Formula & Space group & Case & Theory & Remark & Formation energy [eV per atom] & measured \\
\hline
GeSiTa & C2, monoclinic & - & PET-OMat-S (machine-learned potential) & - & -0.33 & - \\
Al5Ni2 & P6_3/mmc, hexagonal & - & SevenNet-l3i5 (machine-learned potential) & - & -0.45 & - \\
Hf3S4Se3TeZr & Cm, monoclinic & - & PBE+D3(BJ) & - & -1.44 & - \\
Hf3Sb & P6_3/mmc, hexagonal & - & DFT-PBE & - & -0.22 & - \\
GaIn5Se6 & Cm, monoclinic & - & r²SCAN+D3(BJ) & - & -0.66 & - \\
BGa3P4 & R3m, rhombohedral & - & PET-OMAD-S (machine-learned potential) & - & -0.24 & - \\
BiSbSnTe4 & R3m, rhombohedral & ultrathin sheet, 1 layer thick & rev-vdW-DF2 & - & -0.16 & - \\
Al5Ga7C3 & P1 & - & PBE+D3 & doubtful: it includes the strain energy of another functional's geometry & 0.30 & - \\
K2NbO6Ta & P4mm, tetragonal & - & DFT-r2SCAN & doubtful: it includes the strain energy of another functional's geometry & -2.88 & - \\
KTaO3 & R-3 & - & MACE-MPA-0+D3(BJ) (machine-learned potential) & - & -2.83 & KTaO3 (perovskite, Pm-3m): formation enthalpy -1408 kJ/mol, or -2.919 eV/atom (powder, calorimetry) \\
Hf3N8Si3 & Imm2, orthorhombic & - & PET-OMat-S (machine-learned potential) & - & -1.12 & - \\
InSe & Pnnm, orthorhombic & - & DFT-PBEsol & - & -0.47 & InSe (rhombohedral, R3m): formation enthalpy -118 kJ/mol (298 K) \\
B4NbTi & Immm, orthorhombic & - & DFT-PBEsol & - & -0.98 & - \\
Sr2TiSnO6 & I4/m & - & DFT-PBEsol & - & -2.78 & - \\
Zn2HfSnO6 & R3 & - & DFT-PBEsol & - & -2.18 & - \\
O4SiSn & Pmn2_1, orthorhombic & - & PBEsol+D3(BJ) & doubtful: it includes the strain energy of another functional's geometry & -2.20 & - \\